Within GGA-PBEsol, a neutral hafnium antisite on the zirconium site in Hf<sub>2</sub>ZrSiC<sub>4</sub> (No. 156) (32-atom cell) is found to have a calculated widest band gap in the vicinity of the Fermi level of 0.923 eV and a calculated electronic gap between occupied and empty levels of 0.923 eV.
Pb substituting for Li (site 2 of 5) in Li4WO5 (P-1) (1 in 16) was studied in HSEsol, where its calculated widest band gap in the vicinity of the Fermi level equals 3.370 eV, its calculated electronic gap between occupied and empty levels equals 0.000 eV, its net spin magnetic moment per cell equals 1 μB and its largest single-site spin moment (m<sub>max</sub>) equals 0.136 μB. In the lab, undoped Li4WO5 (P-1) shows a band gap of 4.12 eV (powder, UV-Vis diffuse reflectance).
a (10-10)-oriented Pd<sub>2</sub>AgZn<sub>6</sub> surface (No. 189) (6.4 Å film) was studied in HSE, where its calculated energy gap equals 0.00 eV.
Within rVV10, arsenic-site tantalum in rhombohedral arsenic telluride (1 in 14) (remark: doubtful: the moment doesn't fit the electron count, so bands are partly filled on this k-mesh) is found to have a net spin magnetic moment per cell of 1.665 μB and a largest single-site spin moment (m<sub>max</sub>) of 0.578 μB.
Within AM05, SrZnSi (No. 194) is found to have a density of states N(E) averaged over approximately E<sub>F</sub> ± 0.4 eV of 0.295 states/eV per atom.
A neutral iodine self-interstitial in NaNiO<sub>6</sub>I (No. 149) (27-atom cell) was studied in r²SCAN, where its largest displacement of a host atom equals 2.794 Å.
Zinc-site mercury (next to 4 S) in ordered Cd<sub>0.5</sub>Zn<sub>0.5</sub>S<sub>0.5</sub>Se<sub>0.5</sub> (No. 115) (1 in 8) was studied in evGW0@PBEsol, where its calculated widest band gap in the vicinity of the Fermi level equals 1.565 eV and its calculated electronic gap between occupied and empty levels equals 1.565 eV. When Cd0.5Zn0.5S0.5Se0.5 (wurtzite, P63mc) is measured, the band gap is 2.43 eV (film, 300 K, optical transmission).
Within PET-OMat-S (machine-learned potential), a (010)-oriented Sr<sub>2</sub>IrAuIn<sub>4</sub> surface (No. 38) (6.7 Å film) is found to have a surface energy σ of 0.72 J m-2.
Within r2SCAN+rVV10, a neutral sulfur-site vacancy (2-fold site) in In<sub>5</sub>As<sub>3</sub>S<sub>3</sub> (No. 6) (33-atom cell, from the pure elements) is found to have a formation energy of 1.38 eV.
Sr2TiRuO6 (P4/mmm) was studied in r²SCAN, where its density of states N(E) averaged over approximately E<sub>F</sub> ± 0.4 eV equals 0.361 states/eV per atom.
Indium-site cadmium in pyrochlore indium disilicate (1 in 8) was studied in MS1 (remark: doubtful: it includes the strain energy of another functional's geometry), where its substitution energy E<sub>sub</sub> equals 2.59 eV.
Within r²SCAN, the (1 0 0) surface plane of AlPdBaSi₂ (I-4m2) (6.4 Å thick) is found to have a work function of 3.64 eV.
Within HSE, a (100)-oriented SnSe<sub>3</sub> surface (No. 11) (11.1 Å film) is found to have a calculated minimum direct energy gap of 0.654 eV.
A neutral H interstitial in CrAs2 (Pnn2) (36-atom cell) was studied in SCAN+rVV10 (remark: doubtful: the moment doesn't fit the electron count, so bands are partly filled on this k-mesh), where its net spin magnetic moment per cell equals 0.554 μB and its largest single-site spin moment (m<sub>max</sub>) equals 2.636 μB.
Within r2SCAN+rVV10+SOC, a substitutional scandium dopant in hcp yttrium (No. 194) (1 in 36) is found to have a substitution energy E<sub>sub</sub> of 0.13 eV.
MnNiF6 (R-3) was studied in GGA-PBEsol (remark: without LO-TO splitting), where its ω<sub>max</sub>(Γ) equals 565 cm⁻¹.